{"compound": "Br₅ClHf₂", "space_group": "No. 38", "method": "r²SCAN", "remark": "doubtful: it includes the strain energy of another functional's geometry", "formation energy from the elements [eV atom⁻¹]": -1.7}
{"compound": "SSn", "space_group": "No. 11", "system": "on the lattice of SnSe", "method": "M06-SX", "electron band mass [m0]": 0.23, "measured": "unstrained SSn (orthorhombic, Pnma): electron mass 0.45 m_e (density-of-states)"}
{"compound": "Mo₃S₅Se", "space_group": "No. 146", "method": "HSE", "calculated band gap [eV]": 1.2}
{"compound": "CdHf₂Mo", "space_group": "No. 123", "method": "r²SCAN", "calculated band gap [eV]": 0.0}
{"compound": "Co₄NiTi", "space_group": "No. 216", "method": "revTPSS", "remark": "doubtful", "net magnetization [μ_B/atom]": 0.9}
{"compound": "PtS₆TiZr", "space_group": "No. 156", "system": "at 2 GPa", "method": "HSE06+D3(BJ)", "calculated minimum vertical band gap [eV]": 0.817}
{"compound": "Cu₄Ti₃", "space_group": "No. 139", "system": "+1.2% biaxial strain in the (001) plane", "method": "GGA-PBEsol", "volume per atom [A^3/atom]": 14, "measured": "unstrained Cu4Ti3 (I4/mmm): volume 13.86 Å³/atom (diffraction)"}
{"compound": "BaO₆RhSc", "space_group": "No. 149", "method": "r²SCAN", "volume per atom [A^3/atom]": 16}
{"compound": "Cd₂SeTe₃Zn₂", "space_group": "No. 115", "method": "GGA-PBEsol", "transverse elastic wave velocity in the polycrystal [km s⁻¹]": 1.759, "Debye temperature ΘD from the average sound velocity [K]": 190.4}
{"compound": "MgPb₂Te₄Zn", "space_group": "No. 25", "method": "AM05", "volume per atom [A^3/atom]": 38}
{"compound": "InPS", "space_group": "No. 12", "method": "LDA", "remark": "doubtful: it includes the strain energy of another functional's geometry", "formation energy from the elements [eV atom⁻¹]": -0.3}
{"compound": "COSe", "space_group": "No. 160", "system": "at 2 GPa", "method": "TASK", "harmonic mean of the directional hole effective masses [m0]": 2.097}